Simulation summary

Cu2 O6 Tc1 Zn1 (P1, No. 1) by r²SCAN+rVV10 → density 6.21 g/cm³, energy above competing phases 62 meV/atom, cohesive energy 4.58 eV/atom, states at Fermi level 0.09 per eV per atom
YNi (I41/amd) by r²SCAN → density 6.08 g/cm³, energy above competing phases 9 meV/atom, cohesive energy 4.75 eV/atom, states at Fermi level 0.81 per eV per atom
NaLiTcO4 (Imma) by r²SCAN → density 3.82 g/cm³, energy above competing phases 63 meV/atom, cohesive energy 4.70 eV/atom
SbSeI (Pnma) by r²SCAN+rVV10 → energy to give off solid I 0.62 eV per I atom, mass that the first step gives off as I 38.7 %
Au1 Pt1 Se3 (C2/m, No. 12) by r²SCAN+rVV10 (remark: the crystal is unstable) → energy given off on taking up O2 2.24 eV per molecule
Na2MnVBr6 (R3) by r²SCAN → volume 27 Å³ per atom
F1 H3 O1 (Pnma, No. 62) by r²SCAN+rVV10 → formation energy -1.4 eV per atom
S12 Sn2 Ti5 (C2/m, No. 12) by r²SCAN+rVV10 → density 3.49 g/cm³, energy above competing phases 66 meV/atom, cohesive energy 4.84 eV/atom, states at Fermi level 0.16 per eV per atom
CrSi2-type WAl2 by GGA-PBE → density 8.51 g/cm³, energy above competing phases 129 meV/atom, cohesive energy 5.11 eV/atom, states at Fermi level 0.79 per eV per atom
CuTa3S6 (C2/m) by r²SCAN → volume 19 Å³ per atom
YbNbO4 (C2/c) by GGA-PBE → calculated band gap 0.0 eV [measured: optical gap = 4.9 eV (from a fit with excitons, not a Tauc plot, at room temperature, by diffuse reflectance, on a powder)]
B2 Pt3 Rb1 (P6/mmm, No. 191) by GGA-PBE → net magnetic moment 0.0 μB per atom
Ag2Se (P212121) by HSEsol → calculated band gap 0.0 eV [measured: band gap = 0.2 eV (polycrystal)]
B1 C1 Ti3 (R-3m, No. 166) by r²SCAN → volume 12 Å³ per atom
As1 Ga1 Sc2 (Cmcm, No. 63) by r²SCAN → density 4.78 g/cm³, energy above competing phases 8 meV/atom, cohesive energy 4.57 eV/atom, states at Fermi level 0.43 per eV per atom
Mg4PdO5 (R-3m) by GGA-PBE → formation energy -2.1 eV per atom